Simulation summary

Calculations on hexagonal Co₃Ge (space group P6₃/mmc) with DFT-r2SCAN (remark: the magnetic order is undecided) yield a maximum on-site magnetic moment of 1.56 Bohr magnetons, a μ_0M_s of 1.13 T, an absolute value of the spin polarization at E_F of 49 % and a lowest energy among non-FM spin configurations, referenced to FM of 2 meV per magnetic atom.

Calculations on monoclinic MnBr₄ (space group C2/c) with r2SCAN+U+rVV10 yield a maximum on-site magnetic moment of 3.67 Bohr magnetons, a μ_0M_s of 0.26 T, an absolute value of the spin polarization at E_F of 95 % and a lowest energy among non-FM spin configurations, referenced to FM of 23 meV per magnetic atom.

With r2SCAN+U, we obtain for tetragonal VFeSbO₆ (space group P4₂nm) a maximum on-site magnetic moment of 4.01 Bohr magnetons, a μ_0M_s of 0.00 T and a lowest energy among non-FM spin configurations, referenced to FM of -27 meV per magnetic atom.

With DFT-r2SCAN, we obtain for hexagonal IrMn₃ (space group P6₃/mmc) a maximum on-site magnetic moment of 3.75 Bohr magnetons, a μ_0M_s of 0.83 T, an absolute value of the spin polarization at E_F of 33 % and a lowest energy among non-FM spin configurations, referenced to FM of -333 meV per magnetic atom. Measurements on IrMn3 (phase not stated) find an ordered moment of 2.6 μB (for Mn).

Calculations on orthorhombic CuNiCoGe₂ (space group Pmma) with DFT-r2SCAN yield a maximum on-site magnetic moment of 0.74 Bohr magnetons, a μ_0M_s of 0.00 T, an absolute value of the spin polarization at E_F of 0.00 % and a lowest energy among non-FM spin configurations, referenced to FM of -8 meV per magnetic atom.

With r2SCAN+U, we obtain for monoclinic Cu₂Al₆O₁₇B₄ (space group Cm) a maximum on-site magnetic moment of 0.72 Bohr magnetons, a μ_0M_s of 0.00 T and a lowest energy among non-FM spin configurations, referenced to FM of -3 meV per magnetic atom.

With DFT-r2SCAN, we obtain for high-temperature trivanadium pentoxide (space group C2/c) a maximum on-site magnetic moment of 1.42 Bohr magnetons, a μ_0M_s of 0.72 T, an absolute value of the spin polarization at E_F of 100 % and a lowest energy among non-FM spin configurations, referenced to FM of 50 meV per magnetic atom. Measurements on V3O5 (P2/c) find an ordered moment of 1.28 μB (for V, the largest among four V sites, at 1.5 K, by neutron diffraction, on a powder).

Calculations on rhombohedral Rh₇Ni₆ (space group R3̄m) with DFT-r2SCAN yield a maximum on-site magnetic moment of 1.12 Bohr magnetons, a μ_0M_s of 0.66 T, an absolute value of the spin polarization at E_F of 65 % and a lowest energy among non-FM spin configurations, referenced to FM of 12 meV per magnetic atom.

With r2SCAN+U, we obtain for Li4MnFe3O8 (space group C2/m) a maximum on-site magnetic moment of 3.98 Bohr magnetons, a μ_0M_s of 0.00 T and a lowest energy among non-FM spin configurations, referenced to FM of -21 meV per magnetic atom.

Calculations on tetragonal SnCrAsO₆ (space group P4₂nm) with r2SCAN+U yield a maximum on-site magnetic moment of 2.43 Bohr magnetons, a μ_0M_s of 0.00 T and a lowest energy among non-FM spin configurations, referenced to FM of -1 meV per magnetic atom.

With r2SCAN+rVV10, we obtain for rhombohedral Mn₃LiBr₈ (space group R3̄m) a maximum on-site magnetic moment of 4.31 Bohr magnetons, a μ_0M_s of 0.53 T, an absolute value of the spin polarization at E_F of 100 % and a lowest energy among non-FM spin configurations, referenced to FM of 7 meV per magnetic atom.

Calculations on cubic Mn₃ZnCu₂O₈ (space group P4₃32) with r2SCAN+U yield a maximum on-site magnetic moment of 2.80 Bohr magnetons, a μ_0M_s of 0.73 T and a lowest energy among non-FM spin configurations, referenced to FM of 12 meV per magnetic atom.

With r2SCAN+U, we obtain for FeIn(BO3)2 (space group R-3) a maximum on-site magnetic moment of 4.08 Bohr magnetons, a μ_0M_s of 0.00 T and a lowest energy among non-FM spin configurations, referenced to FM of -7 meV per magnetic atom.

Calculations on Ba2Zn3Al (space group P-6m2) with DFT-r2SCAN (remark: the magnetic order is undecided) yield a maximum on-site magnetic moment of 0.09 Bohr magnetons, a μ_0M_s of 0.01 T and an absolute value of the spin polarization at E_F of 8 %.

Calculations on KMnTe2 (space group I-4m2) with DFT-r2SCAN yield a maximum on-site magnetic moment of 4.15 Bohr magnetons, a μ_0M_s of 0.35 T, an absolute value of the spin polarization at E_F of 100 % and a lowest energy among non-FM spin configurations, referenced to FM of 33 meV per magnetic atom.

Calculations on orthorhombic NbScSi (space group Pnma) with DFT-r2SCAN (remark: the magnetic order is undecided) yield a maximum on-site magnetic moment of 0.18 Bohr magnetons, a μ_0M_s of 0.12 T, an absolute value of the spin polarization at E_F of 16 % and a lowest energy among non-FM spin configurations, referenced to FM of 0.0 meV per magnetic atom.

With DFT-r2SCAN, we obtain for orthorhombic Mn₃As (space group Cmcm) a maximum on-site magnetic moment of 3.60 Bohr magnetons, a μ_0M_s of 0.00 T, an absolute value of the spin polarization at E_F of 0.00 % and a lowest energy among non-FM spin configurations, referenced to FM of -93 meV per magnetic atom.

With DFT-r2SCAN, we obtain for cubic UMgF₆ (space group Fm3̄m) (remark: the magnetic order is undecided) a maximum on-site magnetic moment of 1.66 Bohr magnetons, a μ_0M_s of 0.16 T and a lowest energy among non-FM spin configurations, referenced to FM of 0.0 meV per magnetic atom.

With DFT-r2SCAN, we obtain for Ba3InN (space group Amm2) a maximum on-site magnetic moment of 0.56 Bohr magnetons, a μ_0M_s of 0.00 T, an absolute value of the spin polarization at E_F of 0.00 % and a lowest energy among non-FM spin configurations, referenced to FM of -81 meV per magnetic atom.

Calculations on hexagonal CoTc₃ (space group P6₃/mmc) with DFT-r2SCAN (remark: the magnetic order is undecided) yield a maximum on-site magnetic moment of 0.92 Bohr magnetons, a μ_0M_s of 0.13 T, an absolute value of the spin polarization at E_F of 44 % and a lowest energy among non-FM spin configurations, referenced to FM of 1 meV per magnetic atom.

With DFT-HSE06, we obtain for rhombohedral Er₆CsCI₁₂ (space group R3̄) (remark: 4f moments left out) a maximum on-site magnetic moment of 0.18 Bohr magnetons and a μ_0M_s of 0.00 T.

With DFT-r2SCAN, we obtain for HoMn2Si2 (space group I4/mmm) (remark: 4f moments left out) a maximum on-site magnetic moment of 2.35 Bohr magnetons, a μ_0M_s of 0.00 T, an absolute value of the spin polarization at E_F of 0.00 % and a lowest energy among non-FM spin configurations, referenced to FM of -30 meV per magnetic atom. When HoMn2Si2 (I4/mmm) is measured, the saturation moment per atom is 1.33 μB (ThCr2Si2 type, powder, 4.2 K, at 20 kOe, Faraday method).

With r2SCANh, we obtain for MnVO4 (space group C2/c) a maximum on-site magnetic moment of 3.28 Bohr magnetons, a μ_0M_s of 0.00 T and a lowest energy among non-FM spin configurations, referenced to FM of -6 meV per magnetic atom.

Calculations on Ca5Si2Bi (space group I4/mcm) with DFT-r2SCAN (remark: the magnetic order is undecided) yield a maximum on-site magnetic moment of 0.05 Bohr magnetons, a μ_0M_s of 0.05 T and an absolute value of the spin polarization at E_F of 23 %.